Task: estimate the r²SCAN result for an Au-for-Ru substitution (Au_{Ru}) (next to 3 Cu, 3 Mo and 6 Ru) in MoRu₃Cu₂ (#187) (x_Au = 16.7%).
Answer: a-axis length 2.722 Å, c-axis length 12.95 Å, average of the 12 shortest interatomic distances from the doping site 2.785 Å and change in average atomic volume 2.359 %

Q: What does GGA-PBE give for SrSi₂ (strontium disilicide) (#213) (remark: doubtful: it includes the strain energy of another functional's geometry)?
A: The ΔE_f is -0.43 eV/atom.
Experiment gives SrSi2 (I41/amd) a formation enthalpy of -0.4177 eV/atom (298 K, Knudsen effusion mass spectrometry and weight loss).

Q: What does GGA-PBE give for a Sr-for-Sc substitution (Sr_{Sc}) (site 2 of 2) in ordered Sc₀.₆Al₀.₄N (#12) (1 of 9 replaced) (remark: doubtful: it includes the strain energy of another functional's geometry)?
A: The energy of substitution is 5.82 eV.

Task: estimate the PW91 result for the (010) surface of TaNbAsP (Imm2) (6.9 Å film).
Answer: density of states within about 0.2 eV of the Fermi energy 0.530 states/eV per atom

Task: estimate the GGA-PBE result for the (10-10) surface of MnPtTe2 (P-3m1) (11.1 Å film).
Answer: electron work function 4.72 eV

Q: What does LDA give for the CsCl-type AlNi(110) surface (16.4-Å-thick slab)?
A: The density of states within about 0.2 eV of the Fermi energy is 0.457 states/eV per atom.

Task: estimate the GGA-PBE result for SnSSe (#5).
Answer: a-axis length 13.09 Å, length of lattice vector b 7.634 Å and c-axis length 7.638 Å

Task: estimate the r²SCAN result for a Cl-for-Se substitution (Cl_{Se}) in VSe₂ (vanadium diselenide) (#164) (1-in-16 doping, with +1.5% equibiaxial strain parallel to (0001)) (remark: doubtful).
Answer: total spin moment per cell 0.883 μB

Q: What does GGA-PBEsol give for the (0001) surface of alpha-quartz SiO2 (P3221) (7.3 Å film)?
A: The surface energy per unit area is 2.37 J m⁻².
Experimentally, SiO2 (quartz, P3121) has a mean surface energy of 0.78 J/m² (powder).

Q: What does HSE06@PBE give for the ordered Al₀.₅Ga₀.₅As(010) surface (#8) (7.9-Å-thick slab)?
A: The calculated bandgap is 2.21 eV.

Task: estimate the PBE+D3(BJ) result for HgZn7Se4S4 (Pm) (remark: doubtful: it includes the strain energy of another functional's geometry).
Answer: mixing enthalpy with respect to Pm HgZn₇S₈ and Pm HgZn₇Se₈ 4.073 meV atom⁻¹

Task: estimate the SevenNet-0 (machine-learned potential) result for the TaWSi₄(010) surface (#65) (4.0-Å-thick slab).
Answer: surface energy per unit area 1.41 J m⁻²